MgLu3O (Pmmm), on the lattice of MgSc3O / PBEsol / density of states within about 0.2 eV of the Fermi level: 0.654 states/eV per atom / Drude plasma energy (mean over directions): 4.187 eV / resistivity times mean free path, ρλ (mean over directions): 12.62 10⁻¹⁶ Ω m²
InGeTe2 (R-3m) / r2SCAN / density of states within about 0.2 eV of the Fermi level: 0.387 states/eV per atom / mean Fermi velocity: 7.644 10⁵ m/s
ScV5 (Cmmm), in the ScMo5 lattice / MVS / density of states within about 0.2 eV of the Fermi level: 1.516 states/eV per atom
In2PdNi (P4/mmm) / HSEsol / density of states within about 0.2 eV of the Fermi level: 0.317 states/eV per atom / mean Fermi velocity: 9.662 10⁵ m/s
RhAsTe (Pmn2_1) / PBEsol / density of states within about 0.2 eV of the Fermi level: 0.131 states/eV per atom / shear modulus (Hill average): 67.61 GPa / Young's modulus (Hill average): 173.1 GPa / Poisson's ratio (Hill average): 0.280 / longitudinal speed of sound in a polycrystal: 5.134 km/s / transverse speed of sound in a polycrystal: 2.838 km/s
Nb5Ag (Cmmm), +3% strain along the [100] axis, no transverse cell relaxation / HSE06 / density of states within about 0.2 eV of the Fermi level: 0.682 states/eV per atom / energy relative to the unstrained cell: 10.60 meV/atom / uniaxial stress, positive in tension: 6.332 GPa
MnCo2Al (Fm-3m), (111) in-plane biaxial strain of +1.2% / AM05 / density of states within about 0.2 eV of the Fermi level: 0.572 states/eV per atom / mean Fermi velocity: 1.558 10⁵ m/s / spin polarisation near the Fermi level: 76.27 % / largest spin moment on one atom: 2.630 μB / energy relative to the unstrained cell: 4.487 meV/atom / mean in-plane stress, positive in tension: 5.572 GPa
ScZn2Sb (I4/mmm), in the ScAu2Sb lattice / r2SCAN+SOC / density of states within about 0.2 eV of the Fermi level: 0.634 states/eV per atom / mean Fermi velocity: 5.943 10⁵ m/s
Ta2WCO2 (Amm2), in the Ta2WCN2 lattice / r2SCAN / density of states within about 0.2 eV of the Fermi level: 0.520 states/eV per atom / Drude plasma energy (mean over directions): 3.863 eV / resistivity times mean free path, ρλ (mean over directions): 12.97 10⁻¹⁶ Ω m²
Ru2CuNi (P4mm) / LDA / density of states within about 0.2 eV of the Fermi level: 1.119 states/eV per atom / mean Fermi velocity: 3.411 10⁵ m/s
fluorite-type PtGa2 (Fm-3m) / TPSS / density of states within about 0.2 eV of the Fermi level: 0.385 states/eV per atom / mean Fermi velocity: 10.48 10⁵ m/s
BaCaAg2Zn2 (P-3m1) / r2SCAN+SOC / density of states within about 0.2 eV of the Fermi level: 0.601 states/eV per atom
face-centered cubic Ir, ε_[110] = +0.8%, uniaxial / LDA / density of states within about 0.2 eV of the Fermi level: 0.926 states/eV per atom / mean Fermi velocity: 7.826 10⁵ m/s / Drude plasma energy (mean over directions): 10.62 eV / resistivity times mean free path, ρλ (mean over directions): 3.698 10⁻¹⁶ Ω m² / energy relative to the unstrained cell: 1.631 meV/atom / uniaxial stress, positive in tension: 4.861 GPa; vs lab value: Ir (Fm-3m): product of resistivity and mean free path = 3.8 10⁻¹⁶ Ω m² (film, 295 K, by Fuchs' model, Fuchs-Sondheimer fit of resistivity against thickness)
Cs2NaZnF6 (Fm-3m) / HSEsol (remark: doubtful: the average over energy may be far from the value at the Fermi level itself, and can even change the other way) / density of states within about 0.2 eV of the Fermi level: 0.833 states/eV per atom
hexagonal Sb2Te (P-3m1), +1% biaxial strain in the (0001) plane / HSE06+D3(BJ) / density of states within about 0.2 eV of the Fermi level: 0.063 states/eV per atom / energy relative to the unstrained cell: 1.613 meV/atom / mean in-plane stress, positive in tension: 0.900 GPa
CaAuB (P-6m2) / HISS / density of states within about 0.2 eV of the Fermi level: 0.504 states/eV per atom